DFT results

1. MnFeCo3Ni3 (space group P4mm): MEAM (force field) elastic stiffness constant C44 93.01 GPa, Poisson's ratio (Hill) 0.317, longitudinal sound velocity v_l (polycrystalline) 5.871 km/s, isotropic aggregate V_S 3.039 km/s, elastic Debye temperature θ_D 452.4 K
2. CoPdSi2 (space group P4/mmm): PET-OMat-S (machine-learned potential) elastic stiffness constant C44 17.75 GPa, Poisson's ratio (Hill) 0.431, longitudinal sound velocity v_l (polycrystalline) 5.173 km/s, isotropic aggregate V_S 1.798 km/s, elastic Debye temperature θ_D 262.4 K
3. CuZnO2 (space group P4/mmm): MACE-MPA-0 (machine-learned potential) elastic stiffness constant C44 65.17 GPa, Poisson's ratio (Hill) 0.400, longitudinal sound velocity v_l (polycrystalline) 5.857 km/s, isotropic aggregate V_S 2.391 km/s, elastic Debye temperature θ_D 375.7 K
4. Ga3PSb2 (space group I-4m2), fixed Ga3AsSb2 cell: MACE-MPA-0 (machine-learned potential) elastic stiffness constant C44 39.96 GPa
5. ScTiAl2O6 (space group P-3m1): PET-OMat-S (machine-learned potential) elastic stiffness constant C44 122.6 GPa
6. KCrSSe (space group R3m): PET-OMat-S (machine-learned potential) elastic stiffness constant C44 28.14 GPa, Poisson's ratio (Hill) 0.241, longitudinal sound velocity v_l (polycrystalline) 4.864 km/s, isotropic aggregate V_S 2.842 km/s, elastic Debye temperature θ_D 333.6 K
7. BaCaHf2O6 (space group P4/mmm): MACE-MPA-0 (machine-learned potential) elastic stiffness constant C44 66.03 GPa, Poisson's ratio (Hill) 0.275, longitudinal sound velocity v_l (polycrystalline) 6.184 km/s, isotropic aggregate V_S 3.444 km/s, elastic Debye temperature θ_D 470.2 K
8. TiTaCSi (space group R3m): SevenNet-l3i5 (machine-learned potential) elastic stiffness constant C44 78.53 GPa, Poisson's ratio (Hill) 0.315, longitudinal sound velocity v_l (polycrystalline) 5.516 km/s, isotropic aggregate V_S 2.867 km/s, elastic Debye temperature θ_D 402.6 K
9. Ag2AlInTe4 (space group I-4): PET-OMat-S (machine-learned potential) elastic stiffness constant C44 20.42 GPa, Poisson's ratio (Hill) 0.333, longitudinal sound velocity v_l (polycrystalline) 3.279 km/s, isotropic aggregate V_S 1.643 km/s, elastic Debye temperature θ_D 170.6 K
10. Nb2Se8I (space group I422): PET-MAD-S 1.6 (machine-learned potential) elastic stiffness constant C44 3.70 GPa
11. AlSc3O6 (space group R3): MACE-MPA-0 (machine-learned potential) elastic stiffness constant C44 90.75 GPa
12. In2AsSb (space group P-4m2): DFT (r2SCAN) (remark: doubtful) elastic stiffness constant C44 29.87 GPa, Poisson's ratio (Hill) 0.319, H_V (empirical estimate) 3.081 GPa, longitudinal sound velocity v_l (polycrystalline) 3.714 km/s, isotropic aggregate V_S 1.915 km/s, elastic Debye temperature θ_D 201.5 K
13. KEuNi2As2 (space group P-3m1): PET-OMat-S (machine-learned potential) elastic stiffness constant C44 17.90 GPa
14. CoCuAl3 (space group P3m1): EAM (force field) elastic stiffness constant C44 21.21 GPa, Poisson's ratio (Hill) 0.418, longitudinal sound velocity v_l (polycrystalline) 5.074 km/s, isotropic aggregate V_S 1.907 km/s, elastic Debye temperature θ_D 257.0 K
15. HfMoN2 (space group P-3m1): MACE-MPA-0 (machine-learned potential) elastic stiffness constant C44 126.9 GPa, Poisson's ratio (Hill) 0.306, longitudinal sound velocity v_l (polycrystalline) 6.100 km/s, isotropic aggregate V_S 3.226 km/s, elastic Debye temperature θ_D 478.8 K
16. B2NP (space group R3m): PET-MAD-S 1.6 (machine-learned potential) elastic stiffness constant C44 176.6 GPa
17. MgCd4ZnS6 (space group P3m1): PET-MAD-S 1.6 (machine-learned potential) elastic stiffness constant C44 15.59 GPa, Poisson's ratio (Hill) 0.367, longitudinal sound velocity v_l (polycrystalline) 4.486 km/s, isotropic aggregate V_S 2.053 km/s, elastic Debye temperature θ_D 239.0 K
18. IrCo2Ni (space group R-3m): PET-OMat-S (machine-learned potential) (remark: not the ground state) elastic stiffness constant C44 95.07 GPa, Poisson's ratio (Hill) 0.261, longitudinal sound velocity v_l (polycrystalline) 5.314 km/s, isotropic aggregate V_S 3.022 km/s, elastic Debye temperature θ_D 435.6 K
19. PtNi3Cu2Al4 (space group P3m1): EAM (force field) elastic stiffness constant C44 22.06 GPa
20. Cu2NiAg (space group R3m): EAM (force field) elastic stiffness constant C44 26.19 GPa, Poisson's ratio (Hill) 0.388, longitudinal sound velocity v_l (polycrystalline) 4.114 km/s, isotropic aggregate V_S 1.758 km/s, elastic Debye temperature θ_D 249.3 K
21. NbNiCo2 (space group P4/mmm): PET-OMat-S (machine-learned potential) elastic stiffness constant C44 136.9 GPa, Poisson's ratio (Hill) 0.273, longitudinal sound velocity v_l (polycrystalline) 6.174 km/s, isotropic aggregate V_S 3.450 km/s, elastic Debye temperature θ_D 496.8 K
22. InGa2PSb2 (space group I-4m2): PET-MAD-S 1.6 (machine-learned potential) elastic stiffness constant C44 35.81 GPa, Poisson's ratio (Hill) 0.273, H_V (empirical estimate) 4.246 GPa, longitudinal sound velocity v_l (polycrystalline) 4.125 km/s, isotropic aggregate V_S 2.306 km/s, elastic Debye temperature θ_D 252.7 K
23. silver chromium disulfide (AgCrS2) (space group P-3m1): DFT-PBEsol elastic stiffness constant C44 5.76 GPa, highest spin magnetic moment among all atomic sites 2.847 μB, Poisson's ratio (Hill) 0.420 [measured: AgCrS2 (R3m): ordered moment = 2.66 μB (for Cr, at 1.5 K, by neutron diffraction, on a powder)]
24. Ge3Si3N8 (space group R3): MACE-MPA-0 (machine-learned potential) elastic stiffness constant C44 105.2 GPa, Poisson's ratio (Hill) 0.268, H_V (empirical estimate) 17.85 GPa, longitudinal sound velocity v_l (polycrystalline) 9.018 km/s, isotropic aggregate V_S 5.080 km/s, elastic Debye temperature θ_D 763.0 K
25. TiCo4Al8 (space group I4/mmm): SevenNet-0 (machine-learned potential) elastic stiffness constant C44 39.62 GPa
26. MgCd2ZnTe4 (space group P3m1): MACE-MPA-0+D3(BJ) (machine-learned potential) elastic stiffness constant C44 10.02 GPa
27. BaCo2ZrO6 (space group P4/mmm): SevenNet-0 (machine-learned potential) elastic stiffness constant C44 8.18 GPa
28. Hg6SSe5 (space group R3): SevenNet-l3i5 (machine-learned potential) elastic stiffness constant C44 10.56 GPa, Poisson's ratio (Hill) 0.375, longitudinal sound velocity v_l (polycrystalline) 2.804 km/s, isotropic aggregate V_S 1.256 km/s, elastic Debye temperature θ_D 135.4 K
29. Mo3Fe3In2 (space group R-3m): MACE-MPA-0 (machine-learned potential) elastic stiffness constant C44 26.23 GPa, Poisson's ratio (Hill) 0.424, longitudinal sound velocity v_l (polycrystalline) 4.422 km/s, isotropic aggregate V_S 1.607 km/s, elastic Debye temperature θ_D 219.4 K
30. Ru2Co3Ni5 (space group P-6m2): SevenNet-0 (machine-learned potential) elastic stiffness constant C44 46.43 GPa, Poisson's ratio (Hill) 0.390, longitudinal sound velocity v_l (polycrystalline) 5.542 km/s, isotropic aggregate V_S 2.356 km/s, elastic Debye temperature θ_D 350.1 K
31. Mg5Se2Te3 (space group R-3m): PET-MAD-S 1.6 (machine-learned potential) elastic stiffness constant C44 36.06 GPa, Poisson's ratio (Hill) 0.226, longitudinal sound velocity v_l (polycrystalline) 4.678 km/s, isotropic aggregate V_S 2.785 km/s, elastic Debye temperature θ_D 318.6 K
32. MgCu2ZnO4 (space group P3m1): SevenNet-0 (machine-learned potential) elastic stiffness constant C44 20.40 GPa, Poisson's ratio (Hill) 0.406, longitudinal sound velocity v_l (polycrystalline) 5.564 km/s, isotropic aggregate V_S 2.215 km/s, elastic Debye temperature θ_D 326.7 K